First-principles data

compound	symmetry	system	method	volume [Å³ per atom]	measured
FeCo<sub>5</sub>Au<sub>2</sub>N<sub>2</sub>	I4/mmm	-	DFT-r2SCAN	11	-
In<sub>2</sub>GaAlSb<sub>4</sub>	Amm2	(001) biaxial strain, ε = +0.5%	DFT-PBEsol	32	-
ZnGa<sub>2</sub>S<sub>2</sub>TeSe	P1	+0.8% [001] uniaxial strain	PET-MAD-S 1.6 (machine-learned potential)	24	-
BaTa<sub>4</sub>S<sub>6</sub>	P4/mmm	-	SevenNet-0 (machine-learned potential)	20	-
CuAlSiTe<sub>4</sub>	I-4	(001) biaxial strain, ε = -2%	DFT-HSE06	29	-
MnPd<sub>5</sub>Co<sub>6</sub>	Cmmm	-	DFT-PBEsol	13	-
C<sub>20</sub>H<sub>16</sub>	P-1	-	HSE06+D3	9	volume = 9.36 Å³/atom (143 K, diffraction)
Li<sub>2</sub>CdSn	Fm-3m	-	SevenNet-0 (machine-learned potential)	19	-
SnGe2C3Si2	P1	+2.4% biaxial strain in the (001) plane	PET-OMat-S (machine-learned potential)	15	-
NiAg<sub>6</sub>	R-3m	-	EAM (force field)	17	-
C15 TaCo2	Fd-3m	-	PET-OMat-S (machine-learned potential)	13	volume = 12.59 Å³/atom (diffraction)
Pb2Mg2SnSe5	R3m	-	PET-MAD-S 1.6 (machine-learned potential)	25	-
Y2NiAl4Ge2	I4/mmm	-	DFT-r2SCAN	18	-
KSrCO3F	P-6m2	-	DFT-PBEsol	16	volume = 16.07 Å³/atom (293 K, diffraction)
NaZn2AlSe4	Fmm2	-	PET-OMAD-S (machine-learned potential)	24	-
BaRa<sub>2</sub>Ga<sub>3</sub>Si<sub>3</sub>H<sub>3</sub>	R3	-	rMS-RPBEl	22	-
Pb<sub>3</sub>Mg<sub>2</sub>Se<sub>5</sub>	R-3m	-	DFT-HSE06	26	-
Pd<sub>3</sub>Ni<sub>13</sub>	P-6m2	-	DFT-PBEsol	11	-
NaInHfF<sub>6</sub>	P312	-	DFT-r2SCAN	18	-
ScNb3Co8	R3m	-	DFT-r2SCAN	13	-
Ga4In3P5As2	R3m	-3% biaxial strain in the (0001) plane	PET-MAD-S 1.6 (machine-learned potential)	22	-
YCo	P6<sub>3</sub>/mmc	-	DFT-PBEsol	20	-
Ni<sub>3</sub>B<sub>2</sub>	Immm	+2% [001] uniaxial strain	DFT-PBEsol	8	-
Au4InSb3	Cmmm	-1.5% biaxial strain in the (010) plane	BEEF-vdW	24	-